Al4Pt2Co [R-3m, #166], +1.2% biaxial strain parallel to (0001) by r2SCAN meta-GGA (remark: without LO-TO splitting) -> top optical phonon 350 cm⁻¹
CsMg2Cd2P3 [P4mm] by DFT (PBEsol) (remark: without LO-TO splitting) -> top optical phonon 349 cm⁻¹
CaPtSiGe2 [I4mm] by r2SCAN meta-GGA (remark: without LO-TO splitting) -> top optical phonon 377 cm⁻¹
PdPtY2 [Fm-3m, #225] by PET-MAD-S 1.6 (machine-learned potential) (remark: without LO-TO splitting) -> top optical phonon 167 cm⁻¹
Hf3C2N [I4/mmm, #139] by DFT (PBEsol) (remark: without LO-TO splitting) -> top optical phonon 630 cm⁻¹
emplectite (BiCuS2), at a pressure of 4.5 GPa by r2SCAN meta-GGA (remark: without LO-TO splitting) -> top optical phonon 354 cm⁻¹
Ti8Mo2CoNi [I4/mmm] by EAM (force field) (remark: without LO-TO splitting) -> top optical phonon 292 cm⁻¹
BiCaAsO6 [P312, #149] by MACE-MPA-0 (machine-learned potential) (remark: without LO-TO splitting) -> top optical phonon 611 cm⁻¹
rock-salt HfN [Fm-3m], +1.8% shear strain between [001] and [110] by PET-OMAD-S (machine-learned potential) (remark: without LO-TO splitting) -> top optical phonon 522 cm⁻¹
CaLa2Zn [P4/mmm] by DFT (PBEsol) (remark: without LO-TO splitting) -> top optical phonon 143 cm⁻¹
As2Se3 [C2/m, #12] by rVV10 (remark: without LO-TO splitting) -> top optical phonon 227 cm⁻¹
wurtzite ZnO [P63mc, #186], ε = +1% along [1-100], all other strain components zero by r2SCAN meta-GGA (remark: without LO-TO splitting) -> top optical phonon 536 cm⁻¹ [experiment: ZnO (P63mc): highest zone-centre phonon 552 cm⁻¹ (the silent B1 mode, at 10 K, by inelastic neutron scattering, on a single crystal)]